Computed values

Within WC, the trigonal Rh2Pd (0001) surface (space group P-3m1, #164) (19.8 Å thick film) is found to have a calculated bandgap of 0.00 eV.
LaAu3Al3 (space group Pmmn) was studied in PBEsol, where its Debye temperature from elastic constants equals 237.2 K.
The (100) surface of Pb7S2Se2Te3 (space group P-1) (8.9 Å film) was studied in r²SCAN, where its E_surf equals 0.37 J/m^2.
the monoclinic Pb4SnSe4Te (010) surface (space group Cm, #8) (6.5 Å thick film) was studied in HSE12s, where its calculated bandgap equals 0.86 eV. When bulk Pb4SnSe4Te (alloy, Fm-3m) is measured, the band gap is 0.14 eV (300 K, handbook value).
the rhombohedral CaZnPH (11-20) surface (space group R-3m, #166) (6.0 Å thick film) was studied in PET-OMAD-S (machine-learned potential), where its E_surf equals 0.84 J/m^2.
Within HSE12s, a bromine-for-sulfur substitution (Br(S)) (3-fold site) in cubic Ta4AlS8 (space group F-43m, #216) (x_Br = 12.5%) is found to have a DOS near EF (about ±0.4 eV) of 0.031 states/eV per atom.
The (10-10) surface of Cd5ZnS2Se4 (space group P31m) (12.6 Å film) was studied in r²SCAN, where its mean distance to the closest neighbouring atom equals 2.487 Å, its distance between the top and bottom atomic planes of the slab equals 10.80 Å and its shortest interatomic distance d_min equals 2.427 Å.
Within HSE06, a lead-for-molybdenum substitution (Pb(Mo)) in orthorhombic TaW6Mo (space group Cmmm, #65) (1-in-4 replacement) is found to have a DOS near EF (about ±0.4 eV) of 0.336 states/eV per atom.
Zr15C10N2O3 (space group P-1) (far pair) was studied in PBEsol (remark: doubtful), where its defect–defect interaction energy (negative if attractive) equals -0.066 eV.
Within HSE06, the monoclinic PtPdTeSe3 (010) surface (space group Pc, #7) (12.0 Å thick film) (remark: doubtful: it includes the strain energy of another functional's geometry) is found to have an E_surf of 0.68 J/m^2.
A neutral antimony interstitial (Sb(i)) in monoclinic In5P4Sb (space group Cm, #8) (30-site supercell, all Δμ = 0 relative to the elemental phases) was studied in HSE06 (remark: doubtful: it includes the strain energy of another functional's geometry), where its defect formation enthalpy ΔHf equals 3.65 eV.
CuTi2O5 (space group C2/c) was studied in r²SCAN, where its largest atomic spin magnetic moment equals 0.660 μ_B.
A neutral aluminum-on-titanium antisite (Al(Ti)) in monoclinic Ti2NbRu6Al3 (space group C2/m, #12) (24-site supercell, all Δμ = 0 relative to the elemental phases) was studied in r2SCAN+rVV10 (remark: doubtful: it includes the strain energy of another functional's geometry), where its defect formation enthalpy ΔHf equals 0.57 eV.
Within PET-OMat-S (machine-learned potential), tetragonal ScTiCo2 (space group P4/mmm, #123) is found to have a lowest zone-center optical phonon frequency (negative if imaginary) of 140.6 cm-1.
Within PBEsol, the (11-20) surface of Co2PdNi4 (space group R3m) (3.8 Å film) is found to have a DOS near EF (about ±0.2 eV) of 1.538 states/eV per atom, a spin polarization ratio near the Fermi energy of -76.67 % and a largest atomic spin magnetic moment of 1.981 μ_B.
A neutral platinum-on-iron antisite (Pt(Fe)) (next to 4 Co and 10 Fe) in tetragonal Fe9Co2Pt (space group P4/mmm, #123) (24-atom supercell) was studied in SCAN+rVV10, where its DOS near EF (about ±0.4 eV) equals 0.500 states/eV per atom, its spin polarization ratio near the Fermi energy equals -46.17 %, its total spin magnetic moment of the cell equals 56.9 μ_B and its largest atomic spin magnetic moment equals 2.978 μ_B.
the orthorhombic La4SSe5 (100) surface (space group Immm, #71) (6.5 Å thick film) was studied in r²SCAN, where its E_surf equals 0.95 J/m^2.
Within r²SCAN, cubic BaSrAgSb (space group F-43m, #216) is found to have a median energy of optical transitions of 0.939 eV.
Within GAM, monoclinic VO2 (space group C2/m, #12) is found to have a volume of 10.8 A^3/atom. Experimentally, VO2 (P21/c) has a volume of 9.84 Å³/atom (diffraction).
Within r2SCAN+rVV10, the tetragonal Cs2SnBr4I2 (101) surface (space group I4/mmm, #139) (12.8 Å thick film) is found to have an E_surf of 0.15 J/m^2.
Within HSE06+D3(BJ), an atomically thin sheet of hexagonal NbTe2 (space group P63/mmc, #194) (layer count 1) is found to have a DOS near EF (about ±0.2 eV) of 0.636 states/eV per atom.
Within PET-OMat-S (machine-learned potential), the (11-20) surface of GaAlNP (space group P3m1) (3.5 Å film) (remark: doubtful) is found to have an E_surf of 0.29 J/m^2.
orthorhombic Hf5TiCuTe2 (space group Amm2, #38) was studied in PBEsol, where its DOS near EF (about ±0.4 eV) equals 0.644 states/eV per atom and its mixing energy relative to Hf6CuTe2 and Ti6CuTe2 in the P-62m structure equals 22.61 meV per atom.
A neutral yttrium vacancy defect (v(Y)) (next to 1 Ga, 7 In and 6 Y) in monoclinic Y6In5Ga (space group C2/m, #12) (36-site supercell, all Δμ = 0 relative to the elemental phases) was studied in r²SCAN, where its defect formation enthalpy ΔHf equals 1.41 eV.